Formula; Space group; Case; Theory; Remark; Result; experiment
hexagonal GeAs (germanium monoarsenide); #194; -; r²SCAN+rVV10; -; "density 5.03 g/cm³; energy above competing phases 22 meV/atom; cohesive energy 3.59 eV/atom"; GeAs (tetragonal high-pressure phase (distorted NaCl), quenched, I4mm): density 6.1 g/cm³ (X-ray density)
Y2In; P63/mmc; wavelength: 633, thickness: 10; r2SCAN; -; "least plasma energy over polarisations 2.34 eV; reflectance at 633 nm 49 %; plasmonic quality −ε1/ε2 at 633 nm 0.00; lightness L* 73; redness a* 3; yellowness b* 4"; -
berndtite (stannic sulfide); #164; -; r2SCAN; -; volume 24.4 Å³ per atom; -
cubic NbMo3Re4; #229; -; r2SCAN; -; energy of formation -0.03 eV per atom; -
triclinic Li4MoO5; #2; -; r2SCAN; -; "density 3.85 g/cm³; energy above competing phases 10 meV/atom; cohesive energy 4.89 eV/atom"; -
monoclinic La5YF18; #8; -; r2SCAN; -; "density 5.84 g/cm³; cohesive energy 6.14 eV/atom"; -
tetragonal LiMgTcSi; #129; -; r2SCAN; the magnetic order is undecided; net moment 0.00 μB per atom; -
orthorhombic AuThTe5; #63; -; r²SCAN+rVV10; -; energy of formation -0.59 eV per atom; -
cubic Co2MnIn; #225; -; r2SCAN; the magnetic order is undecided; net moment 0.00 μB per atom; -
monoclinic ZnGa2P4; #14; -; r2SCAN; -; net moment 0.00 μB per atom; -
monoclinic Bi2ClF5; #8; -; vdW-DF-cx; -; volume 15.8 Å³ per atom; -
cubic BaCuH3; #221; -; r2SCAN; -; net moment 0.00 μB per atom; -
rhombohedral Zn2ScSbO6; #146; -; HSE06; -; volume 11.1 Å³ per atom; -
Pb3Hf2O7; Fmm2; -; r²SCAN with spin-orbit coupling; -; band gap with spin-orbit coupling in r2SCAN 2.67 eV; -
ZrIBr; C2/m; -; r²SCAN+rVV10; -; "density 5.70 g/cm³; energy above competing phases -3 meV/atom; cohesive energy 4.25 eV/atom"; -
RaSiCl6; R-3m; -; r2SCAN; -; volume 25.7 Å³ per atom; -
orthorhombic Cs2AuF; #47; -; G0W0@r²SCAN (with r²SCAN's spin-orbit coupling added); -; "calculated least direct gap by G0W0 with spin-orbit coupling 2.80 eV; calculated excess of the least direct gap over the band gap by G0W0 with spin-orbit coupling 0.00 eV"; -
tetragonal Hg2SeBr2; #119; -; HSE06+D3; -; volume 30.7 Å³ per atom; -
rhombohedral CaThSe2; #166; -; r2SCAN; -; "density 6.91 g/cm³; energy above competing phases 77 meV/atom; cohesive energy 5.21 eV/atom; states at Fermi level 0.50 per eV per atom"; -
tetragonal AgAu5; #123; -; PBEsol; -; "logarithmic mean energy of the phonons that couple 9.5 meV; product of λ and the phonons' mean square energy 20 meV²"; -
orthorhombic RbThSe4; #65; -; r²SCAN+rVV10; -; energy of formation -1.38 eV per atom; -
monoclinic Bi2ICl; #12; temperature: 600, bands: hse06; Boltzmann transport with scattering in proportion to the density of states (r²SCAN's bands fitted to HSE06's, with spin-orbit coupling); -; Seebeck coefficient without doping at 600 K, with scattering in proportion to the density of states 34 μV/K; -
β-zirconium chloronitride; -; -; r²SCAN+D4; -; energy of formation -2.19 eV per atom; -
rhombohedral RaGaH3; #160; -; r2SCAN; -; net moment 0.00 μB per atom; -
beta-TeI; C2/m; -; r²SCAN+rVV10; -; volume 39.2 Å³ per atom; volume 37.97 Å³/atom (diffraction)
orthorhombic Zn3Te2I2; #26; -; r²SCAN+D4; -; "holes' least distance to the next band, among the states near their edge 0.14 eV; hole mass in the lightest direction 0.23 mₑ; holes' distance to the next band at their edge 0.22 eV; mean hole mass within the layers 0.38 mₑ; distance from the electrons' edge to the other spin's 0.00 eV; distance from the holes' edge to the other spin's 0.00 eV"; -
hexagonal BaSrSn6; #187; -; r2SCAN; -; "share of sunlight that a flat surface absorbs 37 %; plasmonic quality −ε1/ε2 at 633 nm 0.01; reflectance at 633 nm 64 %; transmittance of daylight through a film 10 nm thick 19 %"; -
half-Heusler ZrRhSb; -; -; r²SCAN, of the electrons alone, at long wavelengths; -; "birefringence 0.000; refractive index 3.878"; -
triclinic HgGaF4; #2; -; HSE06; -; "calculated least direct gap 4.30 eV; calculated band gap with spin-orbit coupling 4.18 eV"; -
rhombohedral Li2AgAl2; #166; -; r2SCAN; -; volume 15.2 Å³ per atom; -
ZrCu4Sn; F-43m; -; r2SCAN; -; volume 14.8 Å³ per atom; -
orthorhombic ZnBe2Cl6; #72; -; r²SCAN+rVV10; without LO-TO splitting; top optical phonon 671 cm⁻¹; -